DFT results

A neutral F vacancy (next to 3 Ba and 1 Sr) in BaSrF4 in Pmn21 (24-atom cell) was studied in DFT (PBE), where its calculated widest gap near the Fermi level equals 5.125 eV and its calculated gap between filled and empty levels equals 0.591 eV.

Within HSE06@PBE, a neutral La vacancy (next to 1 N and 3 O) in La3Al3N2O6 in Cm (28-atom cell) is found to have a calculated widest gap near the Fermi level of 2.326 eV, a calculated gap between filled and empty levels of 1.469 eV, a net spin moment of the cell of 3 μB and a largest spin moment on one atom of 0.494 μB.

Bi3AlO6 in R3, rhombohedral was studied in DFT-LDA, where its calculated widest gap near the Fermi level equals 2.241 eV and its calculated gap between filled and empty levels equals 2.241 eV.

Within PBE0, Ga4Se3S in P3m1, trigonal is found to have a calculated widest gap near the Fermi level of 2.706 eV and a calculated gap between filled and empty levels of 2.706 eV.

Within PBE0, In2AlN3 in Cmc21 is found to have a calculated widest gap near the Fermi level of 2.308 eV and a calculated gap between filled and empty levels of 2.308 eV.

1T-hafnium(IV) selenide was studied in PBE0@PBE, where its calculated widest gap near the Fermi level equals 1.691 eV and its calculated gap between filled and empty levels equals 1.691 eV. In experiments on it, the band gap is 1.1 eV.

As substituting for Ge (next to 2 Ge and 2 Si) in SiGe in I-4m2 (6.67% As) was studied in optB88-vdW, where its calculated widest gap near the Fermi level equals 0.665 eV and its calculated gap between filled and empty levels equals 0.000 eV. Experimentally, Si0.5Ge0.5 (alloy, amorphous) has an optical gap of 1.45 eV (film, hydrogenated a-Si,Ge:H, about 50 at.% Ge, glow discharge, Tauc plot).

stannic oxide (SnO2) in P3221, trigonal was studied in DFT (PBE), where its calculated widest gap near the Fermi level equals 1.901 eV and its calculated gap between filled and empty levels equals 1.901 eV. In the lab, SnO2 (phase not stated) shows a band gap of 3.6 eV (macroscopic bulk).